russellite Bi2O6W, on the r2SCAN structure
functional: HSE06 with spin-orbit coupling
calculated energy gap: 3.31 eV

layered perovskite Sr2RuO4 (space group I4/mmm)
functional: r2SCANh
mean atomic volume: 13.6 Å^3/atom
lab value: volume = 13.56 Å³/atom (diffraction)

AlNTi2 MAX phase
functional: DFT-PBEsol
bulk elastic modulus: 166 GPa
lab value: bulk modulus = 169 GPa (MAX phase)

HLi (space group No. 225)
functional: PBE+D3
remark: without LO-TO splitting
highest-frequency Γ mode without LO–TO splitting: 682 cm⁻¹
lab value: highest zone-centre phonon = 590.4 cm⁻¹ (zone-centre TO phonon)

CsCl-type CsI
functional: DFT-HSE06
c33: 21.9 GPa
c44: 4.4 GPa
c66: 4.4 GPa
lab value: C44 = 6.29 GPa (CsCl type, single crystal, 298 K, adiabatic)

σ-AlTa2 (space group No. 136)
functional: r2SCAN+D3
lattice parameter a: 9.859 Å
c lattice constant: 5.164 Å
lab value: a = 9.828, c = 5.232 Å (Nb2Al type)

rock-salt CdO
functional: rVV10
lattice parameter a: 4.783 Å
lab value: a = 4.695 Å (298 K)

B20 MnSi (space group No. 198)
functional: RPBE
total magnetic moment per atom: 0.50 μB/atom
lab value: saturation moment per atom = 0.2 μB (cubic B20, single crystal, SQUID magnetometry)

stannite Cu2Se4SnZn
functional: LAK
mean atomic volume: 24.4 Å^3/atom
lab value: volume = 22.93 Å³/atom (diffraction)

CdCs2Se8Sn3 (space group No. 19)
functional: HSE06, corrected for spin-orbit coupling
calculated minimum direct band gap: 2.27 eV
lab value: band gap = 2.16 eV (orthorhombic)

magnetite (Fe3O4) (space group Fd-3m)
functional: revPBE
effective isotropic shear modulus μ: 51.7 GPa
isotropic modulus of elasticity E: 140 GPa
Poisson's ratio (polycrystalline average): 0.354
c11: 218 GPa
c12: 130 GPa
c13: 130 GPa
lab value: shear modulus = 55.5 GPa (ultrasonic interferometry in a multi-anvil press), Young's modulus = 219 GPa (magnetite, mineral average), Poisson's ratio = 0.26 (magnetite, isotropic polycrystalline average), C11 = 270 GPa (magnetite, spinel, single crystal, 298 K), C12 = 106 GPa (magnetite, single crystal, 298 K)

diaspore (AlHO2)
functional: rVV10
effective isotropic shear modulus μ: 109 GPa
isotropic modulus of elasticity E: 262 GPa
Poisson's ratio (polycrystalline average): 0.203
c11: 307 GPa
c12: 91.6 GPa
c13: 73.8 GPa
lab value: shear modulus = 117.2 GPa (by Brillouin spectroscopy, on a single crystal)

Ba2O7Si2Zn (space group No. 15)
functional: r2SCAN+D3
lattice parameter a: 8.410 Å
lattice parameter b: 10.695 Å
c lattice constant: 8.422 Å
beta: 111.22 degrees

phenacite (Be2O4Si)
functional: DFT-PBEsol
ion-clamped dielectric constant: 2.91

BaZnP2O7 (space group P-1)
functional: BLYP
remark: of the electrons alone, at long wavelengths
RI: 1.68
birefringence magnitude: 0.0638

Cs2AgSbCl6 double perovskite (space group Fm-3m), on the r2SCAN+rVV10 structure
functional: DFT-HSE06
calculated energy gap: 2.15 eV

Ba4Ga5LiSe12 (space group No. 114)
functional: r2SCAN+D4
calculated energy gap: 2.45 eV

orthorhombic LaO3Sc
functional: vdW-DF2
lattice parameter a: 5.928 Å
lattice parameter b: 8.266 Å
c lattice constant: 5.784 Å
lab value: a = 5.791, b = 8.095, c = 5.68 Å (diffraction, on the paper's own axes)

CrNaO6Si2 (space group No. 15)
functional: optB86b-vdW
c33: 274 GPa
c44: 66.5 GPa
c66: 96.8 GPa

Al2MnO4 spinel (space group No. 227)
functional: r2SCAN+D4
mean atomic volume: 9.8 Å^3/atom

CeRu2Si2 (space group No. 139)
functional: HSE06+D3
mean atomic volume: 16.5 Å^3/atom
lab value: volume = 17.15 Å³/atom (diffraction)

CsO6ScSe2 (space group No. 62)
functional: RPBE
remark: it relaxed far from the starting structure
lattice parameter a: 18.509 Å
lattice parameter b: 5.739 Å
c lattice constant: 7.494 Å
lab value: a = 17.48, b = 5.604, c = 6.992 Å (298 K, diffraction, on the paper's own axes)

BaFe2Se3 (space group No. 62)
functional: BLYP
longitudinal sound velocity: 2.74 km/s
speed of sound (shear): 1.41 km/s
θ_Debye: 148 K
lab value: Debye temperature = 183 K (polycrystal, calorimetric, T^3 term of a T^3 + T^5 fit to low-temperature heat capacity)

beta-AgI (space group P63mc)
functional: r2SCAN+rVV10
binding energy per atom relative to free atoms: 2.56 eV/atom
lab value: AgI (phase not stated): cohesive energy = 2.3 eV per atom